Computed values

Task: estimate the PBEsol result for Ag2LaLi [No. 123].
Answer: lowest q = 0 optical phonon frequency ν_opt (minus sign if imaginary) -40.87 cm⁻¹

Task: estimate the MACE-MPA-0 (machine-learned potential) result for TaNb2TiC3 [R3m].
Answer: V/N 12.3 Å³ per atom

Q: What does PET-MAD-S 1.6 (machine-learned potential) give for GaBP2 [No. 46]?
A: The V/N is 15.7 Å³ per atom.

Q: What does PET-OMat-S (machine-learned potential) give for ZnPbSSe [No. 160]?
A: The elastic stiffness c44 is 9.53 GPa, the Voigt-Reuss-Hill Poisson ratio ν_VRH is 0.342, the polycrystalline longitudinal elastic wave velocity vl is 3.118 km s⁻¹, the S-wave velocity of the polycrystalline material is 1.529 km s⁻¹ and the Debye temperature from elastic wave velocities is 171.2 K.

Task: estimate the optB88-vdW result for GeSi5 [No. 156].
Answer: computed lowest direct band-gap energy E_dir 1.433 eV

Task: estimate the HSE06@PBE result for an atomically thin sheet of MoW2S6.
Answer: computed lowest direct band-gap energy E_dir 2.464 eV

Task: estimate the HSE06@PBE result for Ga3PAs2 [No. 186].
Answer: computed lowest direct band-gap energy E_dir 1.287 eV

Q: What does HSEsol give for TiSi2O6 [C222] (-0.8% uniaxial strain along [010])?
A: The computed lowest direct band-gap energy E_dir is 5.945 eV.

Q: What does r2SCAN give for omega-phase titanium?
A: The average DOS within approximately ±0.2 eV of the Fermi level is 0.794 states/eV per atom and the average Fermi velocity is 2.255 10⁵ m/s.

Task: estimate the rVV10 result for MoWTe4 [No. 59] (-1.5% uniaxial strain along [001]) (remark: without LO-TO splitting).
Answer: ω_max(Γ) 267 cm⁻¹

Task: estimate the PBE+D3(BJ) result for zinc chloride (ZnCl2) [No. 33].
Answer: total (electronic + ionic) dielectric constant 5.6

Q: What does PET-MAD-S 1.6 (machine-learned potential) give for hcp scandium [No. 194]?
A: The V/N is 25.2 Å³ per atom.
Measurements on Sc (P63/mmc) find a volume of 24.97 Å³/atom (diffraction).

Q: What does r2SCAN give for In2PAs [No. 115] (-1% biaxial strain in the (110) plane)?
A: The computed band gap is 0.33 eV.

Task: estimate the r2SCAN result for RhHfGe [No. 189] (+1.5% biaxial strain in the (0001) plane).
Answer: computed band gap 0.00 eV

Q: What does LDA give for low cristobalite (silica)?
A: The V/N is 11.9 Å³ per atom.
Experiment gives SiO2 (P41212) a volume of 14.27 Å³/atom (diffraction).

Task: estimate the r2SCAN result for Ti2ZrHfSe8 [No. 21] (-0.75% biaxial strain in the (010) plane).
Answer: length of lattice vector a 7.316 Å, lattice parameter b 11.10 Å, c lattice constant 7.319 Å, density 5.572 g/cm^3, mean NN distance 2.562 Å and shortest center-to-vertex distance in the Ti coordination polyhedron 2.532 Å